Computed values

Compound, Symmetry, Case, Theory, Remark, Result, experiment
hexagonal Li2O2, P63/mmc, -, HSE, -, lattice thermal conductivity along the most conductive direction at room temperature from the Boltzmann transport equation with HSE06 5.21 W/(m·K), -
LuSe2, "C2/m, No. 12", temperature: 300, HSE, -, "lattice thermal conductivity along the most conductive direction at room temperature from the Boltzmann transport equation with HSE06 5.41 W/(m·K); average isotopically pure lattice thermal conductivity at room temperature (BTE, HSE06) 3.89 W/(m·K); Γ_4ph/Γ_total of heat-carrying modes (300 K, BTE, HSE06) 13.7 %; Λ at κ_cum/κ_L = 0.5 (HSE06 phonon BTE, 300 K) 25.4 nm; lattice thermal conductivity along the a axis at room temperature from the Boltzmann transport equation with HSE06 1.42 W/(m·K); b-axis lattice thermal conductivity at room temperature (HSE06, phonon BTE) 5.41 W/(m·K)", -
MgFeCrO4, "P4122, No. 91", temperature: 300, HSE, without scattering by spins, "lattice thermal conductivity along the most conductive direction at room temperature from the Boltzmann transport equation with HSE06 35.44 W/(m·K); average isotopically pure lattice thermal conductivity at room temperature (BTE, HSE06) 34.26 W/(m·K); lattice thermal conductivity along the a axis at room temperature from the Boltzmann transport equation with HSE06 33.12 W/(m·K); b-axis lattice thermal conductivity at room temperature (HSE06, phonon BTE) 33.12 W/(m·K); HSE06 lattice thermal conductivity κ_lat in the c direction at room temperature from the phonon Boltzmann equation 35.44 W/(m·K)", -
Cd6PtO8, Fm-3m, -, HSE, -, lattice thermal conductivity along the most conductive direction at room temperature from the Boltzmann transport equation with HSE06 4.70 W/(m·K), -
orthorhombic silicon(IV) sulfide, "Ibam, No. 72", temperature: 300, HSE06+D3, -, "lattice thermal conductivity along the most conductive direction at room temperature from the Boltzmann transport equation with HSE06 37.93 W/(m·K); average isotopically pure lattice thermal conductivity at room temperature (BTE, HSE06) 13.91 W/(m·K); Γ_4ph/Γ_total of heat-carrying modes (300 K, BTE, HSE06) 18.4 %; Λ at κ_cum/κ_L = 0.5 (HSE06 phonon BTE, 300 K) 31.3 nm; lattice thermal conductivity along the a axis at room temperature from the Boltzmann transport equation with HSE06 1.55 W/(m·K); b-axis lattice thermal conductivity at room temperature (HSE06, phonon BTE) 1.45 W/(m·K)", -
CuGeAsTe, "Pmn21, No. 31", temperature: 300, HSE, "without scattering by electrons; metallic, and in good metals electrons carry most of the heat; the lattice part leaves out scattering by electrons, so may be too high", "lattice thermal conductivity along the most conductive direction at room temperature from the Boltzmann transport equation with HSE06 10.05 W/(m·K); average isotopically pure lattice thermal conductivity at room temperature (BTE, HSE06) 8.67 W/(m·K); lattice thermal conductivity along the a axis at room temperature from the Boltzmann transport equation with HSE06 10.05 W/(m·K); b-axis lattice thermal conductivity at room temperature (HSE06, phonon BTE) 7.52 W/(m·K); HSE06 lattice thermal conductivity κ_lat in the c direction at room temperature from the phonon Boltzmann equation 7.93 W/(m·K)", -
CuMgP2O7, "P21/c, No. 14", temperature: 300, HSE, without scattering by spins, "lattice thermal conductivity along the most conductive direction at room temperature from the Boltzmann transport equation with HSE06 5.02 W/(m·K); average isotopically pure lattice thermal conductivity at room temperature (BTE, HSE06) 3.55 W/(m·K); lattice thermal conductivity along the a axis at room temperature from the Boltzmann transport equation with HSE06 4.31 W/(m·K); b-axis lattice thermal conductivity at room temperature (HSE06, phonon BTE) 3.59 W/(m·K); HSE06 lattice thermal conductivity κ_lat in the c direction at room temperature from the phonon Boltzmann equation 3.83 W/(m·K)", -
chalcopyrite copper thiogallate, -, -, HSE, -, lattice thermal conductivity along the most conductive direction at room temperature from the Boltzmann transport equation with HSE06 10.15 W/(m·K), -
ordered CdTe0.25Se0.25S0.5, "I-42m, No. 121", -, HSE, -, lattice thermal conductivity along the most conductive direction at room temperature from the Boltzmann transport equation with HSE06 6.66 W/(m·K); HSE06 isotope effect P = κ_pure/κ_nat − 1 on the lattice thermal conductivity at room temperature 1.53 %, -
TbAgO2, R-3m, -, HSE, -, lattice thermal conductivity along the most conductive direction at room temperature from the Boltzmann transport equation with HSE06 22.12 W/(m·K); HSE06 isotope effect P = κ_pure/κ_nat − 1 on the lattice thermal conductivity at room temperature 0.8 %, -
CuRhSnS4, Imma, -, HSE, -, lattice thermal conductivity along the most conductive direction at room temperature from the Boltzmann transport equation with HSE06 6.92 W/(m·K), -
spinel MgRh2O4, "Fd-3m, No. 227", temperature: 300, HSE, -, "lattice thermal conductivity along the most conductive direction at room temperature from the Boltzmann transport equation with HSE06 71.54 W/(m·K); average isotopically pure lattice thermal conductivity at room temperature (BTE, HSE06) 71.87 W/(m·K); Γ_4ph/Γ_total of heat-carrying modes (300 K, BTE, HSE06) 2.6 %; Λ at κ_cum/κ_L = 0.5 (HSE06 phonon BTE, 300 K) 265.9 nm; lattice thermal conductivity along the a axis at room temperature from the Boltzmann transport equation with HSE06 71.54 W/(m·K); b-axis lattice thermal conductivity at room temperature (HSE06, phonon BTE) 71.54 W/(m·K)", -
NaScSnO4, "Pmc21, No. 26", -, HSE, -, lattice thermal conductivity along the most conductive direction at room temperature from the Boltzmann transport equation with HSE06 11.96 W/(m·K), -
Sr3Ga3Ge2TaO14, "P321, No. 150", -, HSE, -, lattice thermal conductivity along the most conductive direction at room temperature from the Boltzmann transport equation with HSE06 1.93 W/(m·K), -
AlO(OH), Pmn21, temperature: 300, HSE, -, "lattice thermal conductivity along the most conductive direction at room temperature from the Boltzmann transport equation with HSE06 38.51 W/(m·K); average isotopically pure lattice thermal conductivity at room temperature (BTE, HSE06) 27.64 W/(m·K); Γ_4ph/Γ_total of heat-carrying modes (300 K, BTE, HSE06) 5.0 %; Λ at κ_cum/κ_L = 0.5 (HSE06 phonon BTE, 300 K) 23.6 nm; lattice thermal conductivity along the a axis at room temperature from the Boltzmann transport equation with HSE06 38.51 W/(m·K); b-axis lattice thermal conductivity at room temperature (HSE06, phonon BTE) 21.07 W/(m·K)", "thermal conductivity 10.9 W/(m K) (polycrystal, 295 K, time-domain thermoreflectance)"
ilmenite-type manganese metagermanate, "R-3, No. 148", temperature: 300, HSE, without scattering by spins, "lattice thermal conductivity along the most conductive direction at room temperature from the Boltzmann transport equation with HSE06 11.32 W/(m·K); average isotopically pure lattice thermal conductivity at room temperature (BTE, HSE06) 10.19 W/(m·K); lattice thermal conductivity along the a axis at room temperature from the Boltzmann transport equation with HSE06 11.32 W/(m·K); b-axis lattice thermal conductivity at room temperature (HSE06, phonon BTE) 11.32 W/(m·K); HSE06 lattice thermal conductivity κ_lat in the c direction at room temperature from the phonon Boltzmann equation 7.71 W/(m·K)", -
geikielite (MgTiO3), R-3, -, HSE, -, lattice thermal conductivity along the most conductive direction at room temperature from the Boltzmann transport equation with HSE06 11.48 W/(m·K), -
MgCd2Te3, Imm2, "temperature: 300, grain: 20", HSE, -, "lattice thermal conductivity along the most conductive direction at room temperature from the Boltzmann transport equation with HSE06 5.83 W/(m·K); average isotopically pure lattice thermal conductivity at room temperature (BTE, HSE06) 5.55 W/(m·K); Γ_4ph/Γ_total of heat-carrying modes (300 K, BTE, HSE06) 19.2 %; Λ at κ_cum/κ_L = 0.5 (HSE06 phonon BTE, 300 K) 193.0 nm; lattice thermal conductivity along the a axis at room temperature from the Boltzmann transport equation with HSE06 5.83 W/(m·K); b-axis lattice thermal conductivity at room temperature (HSE06, phonon BTE) 5.08 W/(m·K)", -
Cu3VTe3Se, "R3m, No. 160", temperature: 300, HSE, -, "lattice thermal conductivity along the most conductive direction at room temperature from the Boltzmann transport equation with HSE06 4.79 W/(m·K); average isotopically pure lattice thermal conductivity at room temperature (BTE, HSE06) 4.62 W/(m·K); Γ_4ph/Γ_total of heat-carrying modes (300 K, BTE, HSE06) 12.0 %; Λ at κ_cum/κ_L = 0.5 (HSE06 phonon BTE, 300 K) 75.5 nm; lattice thermal conductivity along the a axis at room temperature from the Boltzmann transport equation with HSE06 4.43 W/(m·K); b-axis lattice thermal conductivity at room temperature (HSE06, phonon BTE) 4.43 W/(m·K)", -
SrSc2O4 (strontium scandate), "Cmcm, No. 63", -, HSE, -, lattice thermal conductivity along the most conductive direction at room temperature from the Boltzmann transport equation with HSE06 10.72 W/(m·K), -
Mg2InSbO6, "R3, No. 146", temperature: 300, HSE, -, "lattice thermal conductivity along the most conductive direction at room temperature from the Boltzmann transport equation with HSE06 8.87 W/(m·K); average isotopically pure lattice thermal conductivity at room temperature (BTE, HSE06) 8.77 W/(m·K); Γ_4ph/Γ_total of heat-carrying modes (300 K, BTE, HSE06) 3.9 %; Λ at κ_cum/κ_L = 0.5 (HSE06 phonon BTE, 300 K) 73.1 nm; lattice thermal conductivity along the a axis at room temperature from the Boltzmann transport equation with HSE06 8.87 W/(m·K); b-axis lattice thermal conductivity at room temperature (HSE06, phonon BTE) 8.87 W/(m·K)", -
benitoite (BaTiSi3O9), -, temperature: 300, HSE, -, "lattice thermal conductivity along the most conductive direction at room temperature from the Boltzmann transport equation with HSE06 4.38 W/(m·K); average isotopically pure lattice thermal conductivity at room temperature (BTE, HSE06) 3.14 W/(m·K); Γ_4ph/Γ_total of heat-carrying modes (300 K, BTE, HSE06) 7.0 %; Λ at κ_cum/κ_L = 0.5 (HSE06 phonon BTE, 300 K) 6.9 nm; lattice thermal conductivity along the a axis at room temperature from the Boltzmann transport equation with HSE06 2.45 W/(m·K); b-axis lattice thermal conductivity at room temperature (HSE06, phonon BTE) 2.45 W/(m·K)", -
CaSe3O8, "C2/c, No. 15", temperature: 300, HSE06+D3, -, "lattice thermal conductivity along the most conductive direction at room temperature from the Boltzmann transport equation with HSE06 5.58 W/(m·K); average isotopically pure lattice thermal conductivity at room temperature (BTE, HSE06) 3.65 W/(m·K); Γ_4ph/Γ_total of heat-carrying modes (300 K, BTE, HSE06) 4.9 %; Λ at κ_cum/κ_L = 0.5 (HSE06 phonon BTE, 300 K) 21.1 nm; lattice thermal conductivity along the a axis at room temperature from the Boltzmann transport equation with HSE06 2.76 W/(m·K); b-axis lattice thermal conductivity at room temperature (HSE06, phonon BTE) 2.79 W/(m·K)", -
La2Sn2O7 (lanthanum stannate), "Fd-3m, No. 227", -, HSE, -, lattice thermal conductivity along the most conductive direction at room temperature from the Boltzmann transport equation with HSE06 6.54 W/(m·K), -